DFT (LDA) run on B1 ZrN (remark: without LO-TO splitting) finished: highest phonon wavenumber at q = 0 (without LO–TO splitting) = 517 cm^-1
DFT (r2SCAN) run on CuAuRb2O2 (C2/m) (remark: without LO-TO splitting) finished: highest phonon wavenumber at q = 0 (without LO–TO splitting) = 609 cm^-1
DFT (PBEsol) run on MgCd2ZnS4 (P3m1) (remark: without LO-TO splitting) finished: highest phonon wavenumber at q = 0 (without LO–TO splitting) = 374 cm^-1
rVV10 run on WMoS2Te2 (P-6m2) (remark: without LO-TO splitting) finished: highest phonon wavenumber at q = 0 (without LO–TO splitting) = 382 cm^-1
rVV10 run on 2H-CrSe2, +2% isotropic strain within the (0001) plane (remark: doubtful: the differences between the cells may be largely numerical noise or rounding; without LO-TO splitting) finished: highest phonon wavenumber at q = 0 (without LO–TO splitting) = 379 cm^-1
EAM (force field) run on Cu3Co (Cmmm) (remark: without LO-TO splitting) finished: highest phonon wavenumber at q = 0 (without LO–TO splitting) = 267 cm^-1
SevenNet-0+D3(BJ) (machine-learned potential) run on TaAlBa2O6 (P4/mmm) (remark: without LO-TO splitting) finished: highest phonon wavenumber at q = 0 (without LO–TO splitting) = 690 cm^-1
rVV10 run on MoW2S6 (P3m1), +1.5% isotropic strain within the (0001) plane (remark: without LO-TO splitting) finished: highest phonon wavenumber at q = 0 (without LO–TO splitting) = 437 cm^-1
CHGNet 0.3.0+D3(BJ) (machine-learned potential) run on Sb2Te3 (R-3m), at 3 GPa (remark: without LO-TO splitting) finished: highest phonon wavenumber at q = 0 (without LO–TO splitting) = 153 cm^-1 [observed: Sb2Te3 (rhombohedral layered tetradymite type, R-3m) at ambient pressure: highest zone-centre phonon = 165.3 cm⁻¹ (single crystal, 300 K, Raman spectroscopy)]
MACE-MPA-0 (machine-learned potential) run on GaIn2PSb2 (Imm2) (remark: without LO-TO splitting) finished: highest phonon wavenumber at q = 0 (without LO–TO splitting) = 293 cm^-1
DFT (PBEsol) run on Cs2SiF6 (Fm-3m), P = 2.5 GPa (remark: without LO-TO splitting) finished: highest phonon wavenumber at q = 0 (without LO–TO splitting) = 721 cm^-1 [observed: Cs2SiF6 (Fm-3m) at ambient pressure: highest zone-centre phonon = 723 cm⁻¹ (powder, infrared absorption in Nujol mull)]
PET-OMat-S (machine-learned potential) run on ZrTi3Si3Ge (Pm) (remark: without LO-TO splitting) finished: highest phonon wavenumber at q = 0 (without LO–TO splitting) = 422 cm^-1
MACE-MPA-0 (machine-learned potential) run on HfGeSi2O8 (P3m1) (remark: without LO-TO splitting) finished: highest phonon wavenumber at q = 0 (without LO–TO splitting) = 1106 cm^-1
DFT (PBEsol) run on ordered Hg0.5Zn0.5S (P6_3mc) (remark: without LO-TO splitting) finished: highest phonon wavenumber at q = 0 (without LO–TO splitting) = 330 cm^-1
SevenNet-0 (machine-learned potential) run on theta-TaN (P-6m2) (remark: without LO-TO splitting) finished: highest phonon wavenumber at q = 0 (without LO–TO splitting) = 529 cm^-1
DFT (PBEsol) run on ordered ZnS0.5Se0.5 (P3m1) (remark: without LO-TO splitting) finished: highest phonon wavenumber at q = 0 (without LO–TO splitting) = 301 cm^-1